Simulation summary

RhLiNa2H6 (space group P-3m1, #164) by r2SCAN -> total (electronic + ionic) dielectric constant 6.4
Ag5Pt3 (space group R-3m, #166) by PET-OMAD-S (machine-learned potential) (remark: without LO-TO splitting) -> highest optical phonon frequency at Γ 202 cm-1
L10 CrPt (space group P4/mmm) by HSE06 -> volume 14.9 Å³ per atom
Sn2Ag2CaBa (space group Imm2, #44), (100) biaxial strain, ε_∥ = -2.25%, ε_⊥ = 0 by HSE06 -> density of states within about 0.2 eV of the Fermi energy 0.223 states/eV per atom, strain energy per atom 9.011 meV atom⁻¹, average in-plane stress (σ_xx + σ_yy)/2 (tensile > 0) -2.432 GPa
Mn4Rh4Bi3Sb (space group P-43m) by r2SCAN -> density of states within about 0.4 eV of the Fermi energy 0.625 states/eV per atom, spin polarisation near the Fermi level 0.87 %, frequency of the highest optical mode at Γ in the computed cell 192.0 cm-1, largest atomic spin magnetic moment 4.199 μB, mixing enthalpy with respect to F-43m MnRhSb and F-43m MnRhBi 0.345 meV atom⁻¹
AlGa3N2As2 (space group P3m1, #156) by r2SCAN -> density of states within about 0.2 eV of the Fermi energy 0.101 states/eV per atom
AlSbSiS (space group P3m1, #156) by HSE06+D3(BJ) -> calculated electronic band gap 1.20 eV
β-NaFeO2-type magnesium silicon nitride, +2.4% [100] uniaxial strain, lateral dimensions fixed by PBEsol -> lowest zone-center optical phonon frequency (negative if imaginary) 209.4 cm-1, one-third of the trace of the high-frequency dielectric tensor 4.454, orientationally averaged refractive index in the long-wavelength limit 2.110
YRb3I6 (space group R-3, #148) by r2SCAN+rVV10 -> hole effective mass (harmonic mean over directions) 0.941 mₑ
Sr2SbBr (space group R-3m, #166) by r2SCAN -> lowest zone-center optical phonon frequency (negative if imaginary) 54.82 cm-1, κ_l,avg (300 K) 0.719 W/(m K), lattice contribution to the thermal conductivity normal to the c axis at 300 K 0.782 W/(m K), lattice thermal conductivity κ_L along c at 300 K 0.594 W/(m K), direction-averaged lattice contribution to the thermal conductivity at 300 K with every element isotopically pure 0.721 W/(m K)
WC-type NbN (space group P-6m2), at 5 GPa by PBEsol -> bulk modulus K 360 GPa; vs experiment: NbN (hexagonal epsilon-NbN, P63/mmc) at ambient pressure: bulk modulus = 373.3 GPa (ceramic, 300 K, ultrasonic interferometry)
AuGeTe4 (space group C2/m, #12), (010) in-plane biaxial strain of +2.4% by rev-vdW-DF2 (remark: doubtful) -> strain energy per atom 6.837 meV atom⁻¹
InCaNaF6 (space group P3, #143) by r2SCAN (remark: doubtful) -> hole effective mass (harmonic mean over directions) 6.139 mₑ
Al4PAs3 (space group Amm2, #38) by LDA -> electron band mass 0.36 mₑ
RhZrLiGe (space group F-43m, #216) by PBEsol -> volume 14.8 Å³ per atom
Al3Zr2Ge (space group Pmm2, #25) by MACE-MPA-0 (machine-learned potential) -> formation energy from the elements -0.40 eV per atom